Computed values

cubic FeO3Sr, ε_[001] = +4.5%, uniaxial by r2SCAN → density of states within about 0.2 eV of the Fermi level 0.154 states/eV per atom, spin polarisation near the Fermi level 26.10 %, largest spin moment on one atom 3.308 μB, energy relative to the unstrained cell 12.20 meV/atom, uniaxial stress, positive in tension 7.776 GPa [lab value: unstrained FeO3Sr (perovskite, Pm-3m): ordered moment 2.7 μB (for Fe, 77 K, helical spin structure)]
Cd2CoSn (No. 194) by PBEsol → density of states within about 0.2 eV of the Fermi level 0.356 states/eV per atom, shear modulus (Hill average) 40.19 GPa, Young's modulus (Hill average) 106.3 GPa, elastic constant C11 168.3 GPa, elastic constant C12 106.5 GPa, elastic constant C13 52.88 GPa
PtRh2Al4 (Cmmm) by LDA → density of states within about 0.2 eV of the Fermi level 0.336 states/eV per atom
AgBaGaMg2 (No. 107), cell parameters taken from BaMg2InGa by AM05 → density of states within about 0.2 eV of the Fermi level 0.886 states/eV per atom
MgRuSc2 (No. 123), 1.5 GPa by SCAN → density of states within about 0.2 eV of the Fermi level 0.505 states/eV per atom, mean Fermi velocity 3.577 10⁵ m/s
AsCMoTi (No. 186) by LDA → density of states within about 0.2 eV of the Fermi level 0.495 states/eV per atom
GeHf4InN2 (No. 187) by HSEsol → density of states within about 0.2 eV of the Fermi level 0.301 states/eV per atom
NbNi2Al (P63/mmc) by PBEsol → density of states within about 0.2 eV of the Fermi level 0.598 states/eV per atom, shear modulus (Hill average) 91.43 GPa, Young's modulus (Hill average) 237.6 GPa, elastic constant C11 327.0 GPa, elastic constant C12 134.5 GPa, elastic constant C13 119.2 GPa
B2CPt2Sr (No. 139) by LDA → density of states within about 0.2 eV of the Fermi level 0.141 states/eV per atom
STe2Zr (No. 11) by LDA → density of states within about 0.2 eV of the Fermi level 0.206 states/eV per atom
hcp Rh (P63/mmc), at 8 GPa by HSE06 → density of states within about 0.2 eV of the Fermi level 1.264 states/eV per atom
AlInTi2 (No. 119) by mBEEF → density of states within about 0.2 eV of the Fermi level 0.465 states/eV per atom, mean Fermi velocity 2.684 10⁵ m/s
CHfNZr (No. 31), cell parameters taken from HfMoCN by LDA → density of states within about 0.2 eV of the Fermi level 0.251 states/eV per atom
TeS (P63/mmc) by r2SCAN → density of states within about 0.2 eV of the Fermi level 0.574 states/eV per atom, energy relative to the P1 structure 405.0 meV/atom
delta-Sb2Te, ε_[1-100] = -0.8%, uniaxial by HSE06+D3(BJ) → density of states within about 0.2 eV of the Fermi level 0.076 states/eV per atom, energy relative to the unstrained cell 0.344 meV/atom, uniaxial stress, positive in tension -0.413 GPa
AuMnS2 (No. 166) by LDA → density of states within about 0.2 eV of the Fermi level 0.297 states/eV per atom, mean Fermi velocity 2.349 10⁵ m/s, spin polarisation near the Fermi level -68.09 %, largest spin moment on one atom 1.853 μB
NiSi2 (No. 225), (111) in-plane biaxial strain of +3.6%, no out-of-plane cell relaxation by LDA → density of states within about 0.2 eV of the Fermi level 0.322 states/eV per atom, mean Fermi velocity 6.883 10⁵ m/s, Drude plasma energy (mean over directions) 5.893 eV, Drude plasma energy (in the basal plane) 6.018 eV, Drude plasma energy (along c) 5.635 eV, resistivity times mean free path, ρλ (mean over directions) 11.73 10⁻¹⁶ Ω m² [lab value: unstrained NiSi2 (Fm-3m): plasma energy 4.6 eV (Drude fit to optical constants); unstrained NiSi2 (Fm-3m): plasma energy 4.6 eV]
AuInGeO4 (I-4) by PBEsol → density of states within about 0.2 eV of the Fermi level 0.372 states/eV per atom
CdGaSn2 (P4/mmm) by optPBE-vdW (remark: doubtful) → density of states within about 0.2 eV of the Fermi level 0.495 states/eV per atom, mean Fermi velocity 10.06 10⁵ m/s
Ge2LaRu2 (No. 139) by r²SCAN+SOC → density of states within about 0.2 eV of the Fermi level 0.410 states/eV per atom
AlCa3Mg2 (No. 123) by PBEsol → density of states within about 0.2 eV of the Fermi level 0.690 states/eV per atom, shear modulus (Hill average) 16.45 GPa, Young's modulus (Hill average) 41.77 GPa, elastic constant C11 41.37 GPa, elastic constant C12 23.73 GPa, elastic constant C13 27.00 GPa
Li2HfZn3 (P4/mmm) by HSE06 → density of states within about 0.2 eV of the Fermi level 0.392 states/eV per atom
YScCu2 (P4/mmm) by LDA → density of states within about 0.2 eV of the Fermi level 0.675 states/eV per atom, mean Fermi velocity 4.299 10⁵ m/s
Mo3W (No. 71), cell parameters taken from TiMo3 by HSE06 → density of states within about 0.2 eV of the Fermi level 0.417 states/eV per atom, mean Fermi velocity 8.300 10⁵ m/s